First-principles data

SevenNet-l3i5 (machine-learned potential) predicts that WMo5 (Cmmm, no. 65) (remark: without LO-TO splitting) has a highest phonon wavenumber at q = 0 (without LO–TO splitting) of 213 1/cm.
r2SCAN predicts that CsCl-type MnPd (remark: not the ground state; without LO-TO splitting) has a highest phonon wavenumber at q = 0 (without LO–TO splitting) of 204 1/cm.
LDA gives AlTe (R-3m) (remark: without LO-TO splitting) a highest phonon wavenumber at q = 0 (without LO–TO splitting) of 439 1/cm.
r2SCAN gives YTiGe (P4/nmm, no. 129) (remark: without LO-TO splitting) a highest phonon wavenumber at q = 0 (without LO–TO splitting) of 275 1/cm.
PBEsol predicts that NaPd2 (Fd-3m, no. 227) (remark: without LO-TO splitting) has a highest phonon wavenumber at q = 0 (without LO–TO splitting) of 282 1/cm.
HSEsol predicts that cubic BaMoO3 (remark: without LO-TO splitting) has a highest phonon wavenumber at q = 0 (without LO–TO splitting) of 573 1/cm.
r2SCAN gives MgHg4S4Se (R3m, no. 160) (-0.8% biaxial strain in the (0001) plane) (remark: without LO-TO splitting) a highest phonon wavenumber at q = 0 (without LO–TO splitting) of 359 1/cm.
PBEsol gives Ba4MgSe5 (R-3m) (remark: without LO-TO splitting) a highest phonon wavenumber at q = 0 (without LO–TO splitting) of 234 1/cm.
Stillinger-Weber (force field) gives Hg3STe2 (Cmc21) (remark: without LO-TO splitting) a highest phonon wavenumber at q = 0 (without LO–TO splitting) of 335 1/cm.
PBEsol gives BeCdGe2Bi4 (I-4, no. 82) (remark: without LO-TO splitting) a highest phonon wavenumber at q = 0 (without LO–TO splitting) of 409 1/cm.
B1WC gives silicon dioxide (P6322, no. 182) (remark: without LO-TO splitting) a highest phonon wavenumber at q = 0 (without LO–TO splitting) of 1273 1/cm. As measured, SiO2 (P42/mnm) has a highest zone-centre phonon of 966.2 cm⁻¹ (Raman).
HSE06 predicts that φ-AgIn2 (I4/mcm) (-4.5% biaxial strain in the (110) plane) (remark: without LO-TO splitting) has a highest phonon wavenumber at q = 0 (without LO–TO splitting) of 221 1/cm.
HISS predicts that Pd2Ga3 (P-3m1) (remark: without LO-TO splitting) has a highest phonon wavenumber at q = 0 (without LO–TO splitting) of 218 1/cm.
PET-MAD-S 1.6 (machine-learned potential) gives Rh6Al2B (Fm-3m, no. 225) (remark: without LO-TO splitting) a highest phonon wavenumber at q = 0 (without LO–TO splitting) of 714 1/cm.
HSE06 predicts that KLaO2 (P63/mmc, no. 194) (remark: without LO-TO splitting) has a highest phonon wavenumber at q = 0 (without LO–TO splitting) of 451 1/cm.
HSE06+D3 gives bismuthinite (Bi2S3) (Pnma) (remark: without LO-TO splitting) a highest phonon wavenumber at q = 0 (without LO–TO splitting) of 315 1/cm.
r2SCAN gives In3AlP4 (P3m1, no. 156) (remark: without LO-TO splitting) a highest phonon wavenumber at q = 0 (without LO–TO splitting) of 431 1/cm.
PBEsol predicts that ScGa5N6 (P3m1, no. 156) (remark: without LO-TO splitting) has a highest phonon wavenumber at q = 0 (without LO–TO splitting) of 721 1/cm.
BEEF-vdW predicts that In2AlGaSe4 (I-42m) (remark: without LO-TO splitting) has a highest phonon wavenumber at q = 0 (without LO–TO splitting) of 352 1/cm.
LDA gives Cr3Ge (Pm-3m) (remark: without LO-TO splitting) a highest phonon wavenumber at q = 0 (without LO–TO splitting) of 303 1/cm.
rigid-ion Morse (force field) predicts that cubic calcium metagermanate perovskite (remark: without LO-TO splitting) has a highest phonon wavenumber at q = 0 (without LO–TO splitting) of 797 1/cm.
HSEsol gives Ti4NbCo (P4/mmm, no. 123) (remark: without LO-TO splitting) a highest phonon wavenumber at q = 0 (without LO–TO splitting) of 312 1/cm.
MACE-MPA-0 (machine-learned potential) predicts that Ni2AgSb (Fm-3m, no. 225) (on the lattice of Ni2CuSb) (remark: without LO-TO splitting) has a highest phonon wavenumber at q = 0 (without LO–TO splitting) of 222 1/cm.
N12 predicts that InGa5As3Sb3 (P3m1) (+0.8% biaxial strain in the (0001) plane) (remark: without LO-TO splitting) has a highest phonon wavenumber at q = 0 (without LO–TO splitting) of 255 1/cm.
PBEsol predicts that Rb2NaP (P63/mmc, no. 194) (remark: without LO-TO splitting) has a highest phonon wavenumber at q = 0 (without LO–TO splitting) of 172 1/cm.
PET-OMat-S (machine-learned potential) gives CaMnCr4Se8 (F-43m, no. 216) (+1% uniaxial strain along [111]) (remark: without LO-TO splitting) a highest phonon wavenumber at q = 0 (without LO–TO splitting) of 271 1/cm.
r2SCAN predicts that RbTlInNbTe4 (I222, no. 23) (on the lattice of CsTlInNbTe4) (remark: without LO-TO splitting) has a highest phonon wavenumber at q = 0 (without LO–TO splitting) of 267 1/cm.
PBEsol predicts that CaPdAu4 (F-43m) (remark: without LO-TO splitting) has a highest phonon wavenumber at q = 0 (without LO–TO splitting) of 237 1/cm.
r2SCAN gives Na2GeTeO6 (R-3) (remark: without LO-TO splitting) a highest phonon wavenumber at q = 0 (without LO–TO splitting) of 835 1/cm.
HSE06 predicts that BaCuAs (P-6m2) (on the lattice of BaPdAs) (remark: without LO-TO splitting) has a highest phonon wavenumber at q = 0 (without LO–TO splitting) of 172 1/cm.
PBEsol gives Ge2N2O (Cmc21, no. 36) (+1.6% biaxial strain in the (001) plane, other dimensions held) (remark: without LO-TO splitting) a highest phonon wavenumber at q = 0 (without LO–TO splitting) of 871 1/cm.
PBEsol gives PbMgZn2Se2Te2 (Cm, no. 8) (remark: without LO-TO splitting) a highest phonon wavenumber at q = 0 (without LO–TO splitting) of 247 1/cm.